Simulation summary

Q: What does PET-OMat-S (machine-learned potential) give for rhombohedral Cd₃Be₂S₅ (R3m, No. 160)?
A: The mean atomic volume is 21.2 Å³ per atom.

Task: estimate the DFT (PBEsol) result for trigonal TaWMo₃P₅ (P3m1, No. 156).
Answer: formation enthalpy -0.75 eV atom⁻¹

Task: estimate the PET-MAD-S 1.6 (machine-learned potential) result for orthorhombic CaMgAsI (Pmm2, No. 25).
Answer: softest optical mode frequency at q = 0 (negative if unstable) 45.32 cm-1

Experiment gives YAlO3 (Pnma) a density of 5.37 g/cm³ (298 K, Ce-activated).
Task: estimate the DFT (r2SCAN) result for cubic perovskite YAlO3 (Pm-3m).
Answer: lattice parameter a 3.681 Å, mass per unit volume 5.456 g/cc and mean nearest-neighbour (NN) spacing 1.993 Å

Q: What does DFT (r2SCAN) give for hexagonal InCuAl₂O₄ (P6̄m2, No. 187)?
A: The C44 is 48.64 GPa, the Hill-averaged Poisson ratio is 0.274, the longitudinal acoustic velocity (polycrystalline average) is 7.279 km s⁻¹, the polycrystalline shear wave velocity is 4.061 km s⁻¹ and the Debye characteristic temperature from elastic data is 608.6 K.

Task: estimate the DFT (r2SCAN) result for monoclinic GeSi₅N₈ (Pm, No. 6).
Answer: mean atomic volume 10.7 Å³ per atom

Q: What does rigid-ion Morse (force field) give for Mg4GeSiO8 (F-43m)?
A: The mean atomic volume is 10.0 Å³ per atom.

Task: estimate the DFT (LDA) result for a 2D sheet of HfZrS₄ (+2.4% uniaxial strain along a shortest lattice vector, other dimensions held).
Answer: directional harmonic mean hole mass ⟨1/m_h*⟩⁻¹ 0.239 m_0

Q: What does PBE0 give for Zr2TiGeO8 (Cm) (+3% biaxial strain in the (100) plane)?
A: The computed band gap is 5.32 eV.

Task: estimate the DFT (r2SCAN) result for tetragonal Cd₃STe₂ (I4/mmm, No. 139).
Answer: formation enthalpy -0.45 eV atom⁻¹

Q: What does PET-OMat-S (machine-learned potential) give for tetragonal RuTl₃ (P4₂/mnm, No. 136) (remark: without LO-TO splitting)?
A: The highest Γ-point phonon frequency is 193 cm-1.

Q: What does MACE-MPA-0+D3(BJ) (machine-learned potential) give for trigonal In₄Se₃S (P3m1, No. 156) (remark: without LO-TO splitting)?
A: The highest Γ-point phonon frequency is 268 cm-1.

Experiment gives Ge (Fd-3m) a shear modulus of 56.4 GPa (treated as isotropic solid), a Young's modulus of 131.6 GPa (isotropic aggregate from single-crystal elastic constants), a Poisson's ratio of 0.27 (298 K), a microindentation hardness of 800 kgf/mm², or 7.85 GPa (single crystal) and a longitudinal speed of sound of 5.41 km/s.
Q: What does Tersoff (force field) give for diamond-cubic Ge (Fd-3m)?
A: The polycrystalline shear modulus in the Voigt-Reuss-Hill approximation is 58.05 GPa, the Young's modulus (Voigt–Reuss–Hill average) is 138.7 GPa, the E − E(P43212) is -484.7 meV atom⁻¹, the Hill-averaged Poisson ratio is 0.195, the hardness (Vickers, empirical estimate) is 8.765 GPa and the longitudinal acoustic velocity (polycrystalline average) is 5.361 km s⁻¹.

As measured, LaNbO4 (monoclinic fergusonite, C2/c) has a band gap of 4.35 eV (powder, UV-vis diffuse reflectance).
Q: What does DFT (PBEsol) give for tetragonal LaNbO₄ (P4̄m2, No. 115)?
A: The computed lowest direct bandgap is 2.012 eV.

Q: What does PET-OMat-S (machine-learned potential) give for rhombohedral MgCdZn₃S₅ (R3m, No. 160)?
A: The formation enthalpy is -0.88 eV atom⁻¹.

Q: What does DFT (PBE) give for InAl5P6 (Cm) (-1% uniaxial strain along [010]) (remark: doubtful)?
A: The conduction-band effective mass is 0.35 m_0.